H1 I2 U1 in R3m, #160 by HSE → computed E_g^dir 2.05 eV
Cl5 In1 Np1 in C2/c, #15 by r²SCAN+rVV10 → net spin moment 0.00 μB per atom
Cl5 Fe1 Mn1 Rb1 in C2/c, #15 by r²SCAN+U+rVV10 shifted to the HSE06 gap → n (E ∥ a, λ = 589 nm) 1.74, real part of the refractive index at 589 nm with the electric field 4° off the b axis 1.76, refractive index approximately perpendicular to (001) at a wavelength of 589 nm 1.77
K3In4Br8 in C2/m by r²SCAN+rVV10 → net spin moment 0.00 μB per atom
Al2 Ba2 P4 Sr1 in C2/m, #12 by r²SCAN+rVV10 → valence-band hole effective mass at an angle of 10° to the reciprocal axis c* 0.48 m0, effective hole mass parallel to b 0.70 m0, effective hole mass along a direction 10° from the a axis 1.2 m0
Ca7 Mg1 in Fm-3m, #225 by r²SCAN → R(450 nm) 68 %, R(550 nm) 78 %, R(633 nm) 79 %, R(650 nm) 79 %
Au1 Ge1 Pd6 in P4/mmm, #123 by r²SCAN → germanium 4p occupation number per atom 2.5, band center ε_4p − E_F of occupied Ge states -4.42 eV
Au1 Cu1 In1 Pt1 in I-4m2, #119 by r²SCAN → C_abs/V of a small sphere in water (400–700 nm) 22 μm²/μm³, C_abs/V of a small sphere in water (700–1350 nm) 4.5 μm²/μm³
Ba1 Nd2 S4 in Pnma, #62 by r²SCAN+rVV10 → VB1–VB2 splitting 0.00 eV
Cu2 In1 Lu2 in P4/mbm, #127 by r²SCAN → lutetium 5d occupation number per atom 2.3, band center ε_5d − E_F of occupied Lu states -2.32 eV, lutetium 4f occupation number per atom 14, band center ε_4f − E_F of occupied Lu states -4.93 eV, copper 3d occupation number per atom 9.7, band center ε_3d − E_F of occupied Cu states -3.43 eV
Sc2Ir3PtSi4 in P-4m2, 193Ir Mössbauer spectrum by r²SCAN → average Mössbauer isomer shift (IS) referenced to iridium metal 0.90 mm/s
Ca3CuAl3Ge2 in P-62m by r²SCAN → germanium 4p occupation number per atom 3.6, band center ε_4p − E_F of occupied Ge states -2.32 eV
C26H28CoN4O12 in P-1, #2 by r²SCAN+rVV10 → mean N Bader volume 12.5 Å^3, mean H Bader volume 5.4 Å^3, mean Co Bader volume 9.2 Å^3, mean C Bader volume 9.6 Å^3, mean O Bader volume 16.3 Å^3
HfZr2Bi in I-4 by r²SCAN → hafnium 5d occupation number per atom 3.0, band center ε_5d − E_F of occupied Hf states -1.49 eV, zirconium 4d occupation number per atom 3.1, band center ε_4d − E_F of occupied Zr states -1.45 eV, bismuth 6s occupation number per atom 1.5, band center ε_6s − E_F of occupied Bi states -11.95 eV
CuScS2 in P3m1 by HSE → computed E_g^dir 2.68 eV, computed electronic band gap E_g with SOC included 1.88 eV; vs experiment: smallest direct gap 2.3 eV (optical absorption), band gap 2.05 eV (powder, diffuse reflection spectroscopy)
N1 Nb3 Zn3 in Fd-3m, #227 by r²SCAN → mean Nb Bader volume 15.0 Å^3, mean Zn Bader volume 14.4 Å^3, mean N Bader volume 9.9 Å^3